First-principles data

| Compound | Space group | System | Theory | Remark | Result | experiment |
|---|---|---|---|---|---|---|
| MgNb2N4 | P3 | - | r2SCAN | - | cell volume per atom 13.9 Å³/atom | - |
| ScCrO2 | P2/c | - | HSE06 | - | computed minimum direct energy gap 0.95 eV | - |
| diboron trioxide | #60 | - | r2SCAN | - | net magnetic moment μ 0.00 μB per atom | - |
| Mn(NH2)2 | #137 | - | r²SCAN+rVV10 | - | crystallographic density Dx 2.39 g/cm³; ΔE vs. competing phases 42 meV per atom; cohesive energy of the solid 3.59 eV atom⁻¹ | - |
| ZnNiO2 | #227 | - | r²SCAN+U | - | cell volume per atom 9.4 Å³/atom | - |
| Mg3Pd5Ti3O19 | #2 | - | r²SCAN+U | - | crystallographic density Dx 5.25 g/cm³; ΔE vs. competing phases 45 meV per atom | - |
| Zn3Fe2SiS8 | #39 | - | HSE06 | - | computed energy band gap 1.77 eV | - |
| TeSeO | #4 | - | r²SCAN+rVV10 | - | computed minimum direct energy gap 0.59 eV | - |
| MnCoSn | Cmcm | - | r2SCAN | - | crystallographic density Dx 8.31 g/cm³; ΔE vs. competing phases 118 meV per atom; cohesive energy of the solid 3.76 eV atom⁻¹; total DOS at the Fermi energy 0.37 per eV per atom | MnCoSn (Ni2In type, P63/mmc): density = 9.17 g/cm³ (295 K, X-ray density, X-ray powder diffraction) |
| Sr3La3Al3Ti2ReO18 | #2 | - | HSE06 | the magnetic order is undecided | net magnetic moment μ 0.00 μB per atom | - |
| MnFeB(101) | #12 | - | r2SCAN | - | work function Φ 3.95 eV | - |
| β-palladium monohydride | - | - | r2SCAN | - | net magnetic moment μ 0.00 μB per atom | - |
| aragonite (calcium carbonate) | - | - | r2SCAN | - | cell volume per atom 11.4 Å³/atom | volume = 11.36 Å³/atom (diffraction) |
| LaCoN | P42/mmc | double counting: following, bands: r2scan, kelvin: 600 | r²SCAN+DMFT at 600 K, paramagnetic | - | charge gap of the paramagnetic DMFT solution 0.0 eV | - |
| K2NaScO3(101) | #67 | - | r2SCAN | - | specific surface energy 0.65 J/m2 | - |
| Sr2Mo2O5 | #139 | - | r2SCAN | - | formation enthalpy -2.47 eV atom⁻¹ | - |
| Cu2FeAlO4 | #166 | - | r²SCAN+U | - | cell volume per atom 10.7 Å³/atom | - |
| InW2N5 | #143 | - | r2SCAN | - | net magnetic moment μ 0.00 μB per atom | - |
| AlTiN | #109 | - | r2SCAN | - | formation enthalpy -0.91 eV atom⁻¹ | - |
| Ni2TiSiO6 | Pm | - | r²SCAN+U | - | crystallographic density Dx 4.65 g/cm³; ΔE vs. competing phases 26 meV per atom | - |
| ZnSc2S4 | #123 | - | r2SCAN | - | cell volume per atom 19.4 Å³/atom | - |
| Ba2Fe3CdAs4 | #129 | - | r2SCAN | - | crystallographic density Dx 6.24 g/cm³; ΔE vs. competing phases 34 meV per atom; cohesive energy of the solid 3.74 eV atom⁻¹; total DOS at the Fermi energy 0.03 per eV per atom | - |
| HgGeMoBr6 | #129 | - | r²SCAN+rVV10 | - | largest local moment 1.82 μ_B; magnetization 0.00 T; spin polarization ratio at the Fermi energy (absolute value) 0.00 %; E(lowest non-FM order) − E(FM) -6 meV per magnetic atom | - |
| ilmenite-type NiMnO3 | #148 | - | r2SCAN | - | bulk modulus B0 215 GPa | - |
| LiMnFeO3 | #8 | - | r²SCAN+U | - | cell volume per atom 11.8 Å³/atom | - |
| ZnGa2SnN4 | #33 | - | r2SCAN | - | net magnetic moment μ 0.00 μB per atom | - |
| strontium zirconium trioxide | #74 | - | diffusion Monte Carlo on cohesion (with LDA's fixed nodes, against r²SCAN) | - | cohesive energy correction ΔE_coh from diffusion quantum Monte Carlo -0.05 eV atom⁻¹ | - |
| LaHfSbO6 | C2/c | - | r²SCAN+rVV10 | - | net magnetic moment μ 0.00 μB per atom | - |
| MgNb3Fe8 | #156 | - | r2SCAN | - | bulk modulus B0 142 GPa | - |
| AlMo3O6 | #148 | - | r²SCAN+U | - | crystallographic density Dx 6.18 g/cm³; ΔE vs. competing phases 29 meV per atom | - |
| Cu8Os4Ta3NbO24 | #148 | - | r²SCAN+U | - | net magnetic moment μ 0.00 μB per atom | - |
| Sr2Ca3O5 | #71 | - | r2SCAN | - | cell volume per atom 15.1 Å³/atom | - |